First-principles data

According to r2SCAN+U, BeCrO4 [No. 82] has a total (electronic + ionic) dielectric constant of 5.7.

At the r2SCAN's bands fitted to HSE06's (with spin-orbit coupling) level, MgTe9 [No. 5] (temperature: 600, bands: hse06, carriers: holes, doping: 19) shows a band gap used in the calculation (HSE06 with spin-orbit coupling) of 0.74 eV.

At the r2SCAN level, AlSiCN [No. 160] (temperature: 300, grain: 2) shows a r2SCAN-BTE phonon thermal conductivity at 300 K, maximised over all directions of 278.24 W/m·K, an isotropic average of the lattice thermal conductivity tensor at 300 K without isotopic disorder (phonon Boltzmann equation, r2SCAN meta-GGA) of 268.92 W/m·K, a four-phonon (4ph) share of scattering among the phonons responsible for heat transport at 300 K from the Peierls–Boltzmann equation in r2SCAN of 1.4 %, a MFP below which phonons contribute 50% of κ_lat at 300 K (r²SCAN, BTE) of 232.1 nm, a lattice thermal conductivity κ_a at 300 K from r2SCAN BTE calculations of 278.24 W/m·K and a BTE-calculated b-direction phonon thermal conductivity κ_ph at 300 K in r2SCAN of 278.24 W/m·K.

At the r2SCAN, from the optical spectrum level, K5Te [Pmmn] shows a free-carrier plasma energy of 2.32 eV.

According to r2SCAN+rVV10, KGaBiSb3 [No. 62] has a density of 5.72 g/cc and an atomization energy per atom of 2.76 eV per atom.

According to HSE06, β-Ba2TiO4 has a theoretical band gap of 5.73 eV.

At the DD-r2SCANH with spin-orbit coupling level, CdZnInSbTe2 [No. 9] shows a theoretical band gap of 1.26 eV.

According to r2SCAN, KNiF5 [No. 19] has a cell volume per atom of 13.2 Å^3/atom.

At the r2SCAN level, BiTiF7 [No. 4] (remark: without LO-TO splitting) shows a highest-frequency Γ mode without LO–TO splitting of 644 1/cm.

According to HSE06, LaB3O6 [No. 9] has a theoretical band gap of 7.01 eV.

At the HSE06 level, BaMnO3 [No. 62] shows a cell volume per atom of 13.8 Å^3/atom. In experiments on BaMnO3 (P63/mmc), the volume is 13.03 Å³/atom (diffraction).

According to r2SCAN, harmonic, Sc2O3 [P-3m1] has a softest optical mode frequency at the Γ point (r2SCAN, negative for an unstable mode) of 189 1/cm, a highest Γ-point phonon frequency without LO-TO splitting (r2SCAN) of 561 1/cm, a lowest cell-doubling phonon frequency (r2SCAN, negative if imaginary) of 66 1/cm, a r2SCAN imaginary soft-mode frequency (most negative value, 0 if none) of 0 1/cm, a highest r2SCAN phonon frequency of 755 1/cm and a phonon DOS centroid (r2SCAN) of 363 1/cm. In experiments on Sc2O3 (Ia-3), the highest zone-centre phonon is 669 cm⁻¹ (powder, Raman).

According to r2SCAN+rVV10, KNaPd3PtSe6 [No. 156] has a cell volume per atom of 23.8 Å^3/atom.

At the r2SCAN level, the (3 3 1) facet of Nb3W [No. 225] shows a surface formation energy of 2.68 J/m^2.

At the r2SCAN level, the (110) surface of CoSb3 [Im-3] (no spin) (remark: may be polar) shows a surface formation energy of 0.98 J/m^2.

At the r2SCAN level, Ca6Al4Sb7As [No. 6] shows a theoretical smallest direct gap of 0.58 eV.